Calculated properties

MoGeSi (space group Fdd2) was studied in PET-OMAD-S (machine-learned potential) (remark: without LO-TO splitting), where its highest-frequency Γ mode without LO–TO splitting equals 352 cm⁻¹.
Cu₂BaGeS₄ (space group P3₁21) (at 3 GPa) was studied in r2SCAN+D3(BJ)-ATM (remark: without LO-TO splitting), where its highest-frequency Γ mode without LO–TO splitting equals 415 cm⁻¹.
Au4Al2Sn3BiSb2 (space group I-42m) (on the lattice of Au4In2Sn3BiSb2) was studied in MACE-MPA-0 (machine-learned potential) (remark: without LO-TO splitting), where its highest-frequency Γ mode without LO–TO splitting equals 170 cm⁻¹.
LiRbH₂Cl₄ (space group I422) was studied in PBEsol+D3(BJ) (remark: without LO-TO splitting), where its highest-frequency Γ mode without LO–TO splitting equals 1242 cm⁻¹.
Within HSE06, WNb₂Si₆ (space group C222) (remark: without LO-TO splitting) is found to have a highest-frequency Γ mode without LO–TO splitting of 435 cm⁻¹.
AlGa₄ScSb₆ (space group P3m1) was studied in r2SCAN (remark: without LO-TO splitting), where its highest-frequency Γ mode without LO–TO splitting equals 318 cm⁻¹.
Within rVV10, HI (space group Cmc2₁) (at 1 GPa) (remark: without LO-TO splitting) is found to have a highest-frequency Γ mode without LO–TO splitting of 1861 cm⁻¹.
Within PET-OMAD-S (machine-learned potential), GaIn₄LuN₆ (space group C2/m) (remark: without LO-TO splitting) is found to have a highest-frequency Γ mode without LO–TO splitting of 577 cm⁻¹.
SnCdAs₂ (space group P4̄m2) was studied in PBEsol (remark: without LO-TO splitting), where its highest-frequency Γ mode without LO–TO splitting equals 221 cm⁻¹.
Within PBEsol, Mn2FePt9 (space group P-3m1) (remark: without LO-TO splitting) is found to have a highest-frequency Γ mode without LO–TO splitting of 215 cm⁻¹.
Within PET-MAD-S 1.6 (machine-learned potential), Zn₂BN₂Cl (space group C2/c) (remark: without LO-TO splitting) is found to have a highest-frequency Γ mode without LO–TO splitting of 1713 cm⁻¹.
Within HSE06, SnPbTe₂ (space group R3m) (+2.4% [11̄00] uniaxial strain, lateral dimensions fixed) (remark: without LO-TO splitting) is found to have a highest-frequency Γ mode without LO–TO splitting of 136 cm⁻¹. Experiment gives unstrained Pb0.5Sn0.5Te (alloy, cubic rocksalt, Fm-3m) a highest zone-centre phonon of 41.13 cm⁻¹ (300 K, inelastic neutron scattering).
InS (space group Pnnm) was studied in r2SCAN (remark: without LO-TO splitting), where its highest-frequency Γ mode without LO–TO splitting equals 338 cm⁻¹. When it is measured, the highest zone-centre phonon is 317.6 cm⁻¹ (single crystal, 300 K, Raman scattering).
In₃Sc₄N₇ (space group R3m) (ε_[0001] = -4.5%, uniaxial) was studied in r2SCAN (remark: without LO-TO splitting), where its highest-frequency Γ mode without LO–TO splitting equals 655 cm⁻¹.
Within MACE-MPA-0 (machine-learned potential), CuPt₂Mo₄Nb (space group P4̄m2) (remark: without LO-TO splitting) is found to have a highest-frequency Γ mode without LO–TO splitting of 252 cm⁻¹.
Pb₆S₅Se (space group C2/m) was studied in SevenNet-l3i5 (machine-learned potential) (remark: without LO-TO splitting), where its highest-frequency Γ mode without LO–TO splitting equals 212 cm⁻¹.
Within MACE-MPA-0 (machine-learned potential), Au₂Nb₃ (space group I4/mmm) (biaxial ε∥ = +2.4%, (001) plane) (remark: without LO-TO splitting) is found to have a highest-frequency Γ mode without LO–TO splitting of 178 cm⁻¹.
Al₂GaInN₄ (space group R3̄m) (at 20 GPa) was studied in PBEsol (remark: without LO-TO splitting), where its highest-frequency Γ mode without LO–TO splitting equals 787 cm⁻¹.
Na₂TeBr₃Cl₃ (space group Cm) was studied in MACE-MPA-0 (machine-learned potential) (remark: without LO-TO splitting), where its highest-frequency Γ mode without LO–TO splitting equals 254 cm⁻¹.
WSnO4 (space group Pnna) was studied in r2SCAN (remark: without LO-TO splitting), where its highest-frequency Γ mode without LO–TO splitting equals 975 cm⁻¹. In the lab, it shows a highest zone-centre phonon of 778 cm⁻¹ (powder, micro-Raman spectroscopy).
MoCu2Ni (space group P4/mmm) was studied in PBEsol (remark: without LO-TO splitting), where its highest-frequency Γ mode without LO–TO splitting equals 236 cm⁻¹.
Within PET-OMat-S (machine-learned potential), V2AlC (space group R3m) (remark: without LO-TO splitting) is found to have a highest-frequency Γ mode without LO–TO splitting of 698 cm⁻¹.
Within GAM, AlAgPdHf (space group F4̄3m) (at 10 GPa) (remark: without LO-TO splitting) is found to have a highest-frequency Γ mode without LO–TO splitting of 272 cm⁻¹.
Within HSE06, KHCl₂ (space group R3̄m) (remark: without LO-TO splitting) is found to have a highest-frequency Γ mode without LO–TO splitting of 795 cm⁻¹.